When F6 Li2 Zr1 (space group #162) is calculated with MS2, the volume is 11 Å³/atom. Experimentally, it has a volume of 11.09 Å³/atom (diffraction).